Simulation summary

Formula & Symmetry & Case & experiment & Functional & Result \\
\hline
Ba$_{7}$O$_{32}$ScW$_{8}$(103) surface & I$\bar{4}$ & - & - & r2SCAN meta-GGA & specific surface energy 0.5 J/m^2 \\
antiperovskite Dy$_{3}$InN(211) surface & - & - & - & r2SCAN meta-GGA & work function Φ 2.9 eV \\
cubic AlKO$_{2}$ & - & - & AlKO2 (Pbca): volume 14.35 Å³/atom (300 K, diffraction) & r2SCAN+rVV10 & cell volume per atom 16 Å^3/atom \\
Co$_{3}$Hf$_{2}$Ni$_{4}$(001) surface & C2/m & - & - & r2SCAN meta-GGA & E$_{ad}$ of F using r²SCAN -1.504 eV \\
In$_{2}$MgN$_{4}$Sn & I$\bar{4}$ & - & - & r2SCAN meta-GGA & volumetric mass density 6.04 g/cm^3; formation energy ΔE$_{cp}$ relative to the most competing phases 18 meV per atom; cohesive energy 3.89 eV/atom \\
AuSc7In8F48 & R-3 & - & - & PBE0 & volumetric mass density 3.66 g/cm^3; formation energy ΔE$_{cp}$ relative to the most competing phases 18 meV per atom \\
TlCu4S3 & P4/mmm & - & - & r2SCAN meta-GGA & ΔE$_{f}$ -0.3 eV/atom \\
AlGaO$_{3}$ & Pna2$_{1}$ & - & - & HSE06 hybrid DFT & cell volume per atom 10 Å^3/atom \\
MnPt$_{2}$Si(110) surface & Cmcm & - & - & r2SCAN meta-GGA & work function Φ 4.0 eV \\
BaNpO$_{4}$(OH)·H$_{2}$O & P$\bar{1}$ & - & - & r2SCAN+rVV10 & cell volume per atom 13 Å^3/atom \\
Cs$_{2}$GdI$_{6}$Na(100) surface & Fm$\bar{3}$m & - & - & r2SCAN meta-GGA & specific surface energy 0.1 J/m^2 \\
Pb2Bi2Se5 & P-3m1 & - & - & HSE06+D3 & total magnetic moment per atom 0.0 Bohr magnetons per atom \\
Ir$_{3}$Nd$_{5}$ & I4/mcm & - & - & r2SCAN meta-GGA & cell volume per atom 25 Å^3/atom \\
IrMn$_{3}$Zr$_{2}$ & R$\bar{3}$m & - & - & r2SCAN meta-GGA & volumetric mass density 9.13 g/cm^3; formation energy ΔE$_{cp}$ relative to the most competing phases -28 meV per atom; cohesive energy 5.16 eV/atom; total DOS at the Fermi energy 0.80 per eV per atom \\
Ca$_{2}$P$_{2}$S$_{6}$ & P2$_{1}$/c & - & - & r2SCAN meta-GGA & total magnetic moment per atom 0.0 Bohr magnetons per atom \\
TlI7 & P-1 & - & - & r2SCAN+rVV10 & volumetric mass density 5.33 g/cm^3; cohesive energy 1.74 eV/atom \\
AsLa$_{5}$S$_{4}$ & C2/m & - & - & r2SCAN+rVV10 & elastic shear modulus 44 GPa; modulus of elasticity in tension 113 GPa \\
La$_{2}$MgRu$_{2}$(101) surface & C2/c & - & - & r2SCAN meta-GGA & specific surface energy 0.9 J/m^2 \\
monoclinic InO$_{4}$Ta & - & - & - & r2SCAN meta-GGA & energy of the self-trapped hole level above the valence band maximum 1.86 eV; stabilisation energy of the self-trapped hole relative to the delocalised hole 0.596 eV \\
Ag$_{2}$MgS$_{4}$Si & I$\bar{4}$2m & neutral vacancy on the sulfur sublattice & - & HSE06 hybrid DFT & vacancy-induced Δμ$_{tot}$ 0.00 Bohr magnetons \\
Ba2PtO3 & Imm2 & - & - & r2SCAN meta-GGA & cell volume per atom 18 Å^3/atom \\
GdPd & Cmcm & - & volume 22.41 Å³/atom (diffraction) & r2SCAN meta-GGA & cell volume per atom 23 Å^3/atom \\
Co2MnGe & Fm-3m & transition: Curie & Curie temperature 905 K & r2SCAN linear response, Monte Carlo & Curie temperature from linear-response exchange parameters 1090 K \\
MoSi2-type AlAu$_{2}$ & I4/mmm & NM calculation & - & r2SCAN meta-GGA & volumetric mass density 14.22 g/cm^3; cohesive energy 3.79 eV/atom; total DOS at the Fermi energy 0.221 per eV per atom \\